Calculated properties

gallium(II) sulfide (R-3m, rhombohedral), nanosheet, 4 layers
functional: r2SCAN+rVV10
electron affinity (EA): 3.84 eV

Pd7Ga3 (C2/m, monoclinic), (010) slab, 6.2 Å film
functional: DFT (PBE)
near-Fermi-level density of states (DOS, window half-width ≈ 0.2 eV): 0.391 states/eV per atom

PtTeS, nanosheet
functional: HSE06@PBE
electron affinity (EA): 4.16 eV

δ3-molybdenum mononitride, tin incorporated on the molybdenum sublattice (Sn_Mo) (site 2 of 2), 1 in 16
functional: r2SCAN meta-GGA
near-Fermi-level density of states (DOS, window half-width ≈ 0.4 eV): 0.417 states/eV per atom

M'-yttrium tantalate (P2/c, monoclinic)
functional: DFT (PBE)
cell parameter a: 5.142 Å
b: 5.525 Å
lattice parameter c: 5.330 Å
mass density: 7.369 g cm⁻³
mean nearest-neighbour distance: 1.984 Å
interaxial angle β in the conventional cell: 96.44 °
measured: a = 5.108 Å (powder XRD, on the paper's own axes); YTaO4 (M' monoclinic, P2/c): density 7.55 g/cm³ (lightly doped phosphor)

InGaSSe (P3m1)
functional: PBE+D3(BJ)
hole effective mass (harmonic mean over directions): 0.247 m₀

titanium nitride (I4/mmm, tetragonal), sulfur incorporated on the nitrogen sublattice (S_N), under +0.75% of biaxial strain in the (001) plane, 1 in 16
functional: r2SCAN meta-GGA
near-Fermi-level density of states (DOS, window half-width ≈ 0.4 eV): 0.404 states/eV per atom

HgZn2Sn3P6 (P-4m2)
functional: HSE03
calculated max. energy gap near EF: 0.529 eV
calculated gap between the highest occupied and lowest unoccupied levels: 0.529 eV

ScLaBiFeO6 (R3, rhombohedral)
functional: DFT (PBE)
remark: not the ground state; doubtful
hole effective mass (harmonic mean over directions): 3.479 m₀

Ti3CN2 (Immm, orthorhombic), (001) slab, 9.0 Å film
functional: DFT (PBEsol)
surface energy: 2.97 J m⁻²

lithium bismuthate (R-3c, rhombohedral), (11-20) slab, 10.9 Å film
functional: DFT-LDA
electron work function: 7.50 eV

NbMoS4 (P-6m2, hexagonal), under +3% of biaxial strain in the (0001) plane
functional: DFT-LDA
near-Fermi-level density of states (DOS, window half-width ≈ 0.4 eV): 0.377 states/eV per atom

MoSeTe (Pm, monoclinic), chlorine incorporated on the selenium sublattice (Cl_Se) (site 1 of 4), 1 in 8
functional: rev-vdW-DF2
substitution energy: -0.59 eV

CoAg2Sn2 (P-6m2, hexagonal)
functional: PET-OMat-S (machine-learned potential)
volume per atom: 19.3 A^3/atom

ordered Ga0.5Al1.5S3 (Cm, monoclinic), (010) slab, 5.4 Å film
functional: DFT (PBEsol)
ionization potential: 5.90 eV

FeB-type hafnium monosilicide (Pnma, orthorhombic), (100) slab, 3.4 Å film
functional: r2SCAN meta-GGA
electron work function: 3.02 eV